Computed values

crystal  symmetry  system  functional  remark  result  lab value
Sr₂AuSb  Fm3̄m  (110) surface plane, 8.2 Å thin film  DFT (r2SCAN)  -  computed energy band gap 0.36 eV  -
full-Heusler Co₂FeAl  -  -  DFT (r2SCAN)  -  electronic DOS in a window of about ±0.4 eV centered on the Fermi energy 0.371 states/eV per atom; spin polarization ratio near the Fermi energy 1.24 %; largest atomic spin magnetic moment 2.947 μB  CoFe0.5Al0.5 (Pm-3m): ordered moment = 2.68 μB (film, 10 nm, for Fe, 300 K, XMCD sum rules)
Mg4Ag5Zn  P4/mmm  (110) surface, 9.2 Å film  PET-OMat-S (machine-learned potential)  -  surface energy σ 0.78 J m-2  -
MgSc3S  Pm-3m  -  HISS  -  bulk elastic modulus 76 GPa  -
Ga₄AlP₄As  I4̄m2  neutral interstitial gallium (Gaᵢ), 50-atom supercell, referenced to the pure elements  DFT-PBEsol  -  E_form 3.10 eV  -
ordered GaTe₀.₂₅S₀.₇₅  Cm  2D form, 1L  TASK  -  computed Eg^dir 2.527 eV  -
AuGaSe₂  Pna2₁  (010) surface plane, 4.3 Å thin film  DFT (r2SCAN)  -  computed energy band gap 2.12 eV  -
Nb5VW4  P4/mmm  (101) surface, 9.4 Å film  vdW-DF3-opt1  doubtful: it includes the strain energy of another functional's geometry  surface energy σ 3.41 J m-2  -
CdGaNO  Pca2₁  (010) surface plane, 13.8 Å thin film  SOGGA  doubtful: it includes the strain energy of another functional's geometry  surface energy σ 0.94 J m-2  -
Ti₄SnTe₈  I4̄m2  -  TM  -  electronic DOS in a window of about ±0.4 eV centered on the Fermi energy 0.627 states/eV per atom; spin polarization ratio near the Fermi energy 57.80 %; largest atomic spin magnetic moment 0.704 μB  -
ordered Sn₀.₀₆₂₅Ge₀.₆₈₇₅Si₀.₂₅  P1  neutral silicon vacancy (V_Si) (site 1 of 4), 32-atom supercell, referenced to the pure elements  DFT-PBEsol  -  E_form 2.38 eV  -
InAsO4  Cmcm  Sn substituting for In, 1 in 8  hybrid DFT (HSE06)  -  substitution energy E_sub 1.71 eV  -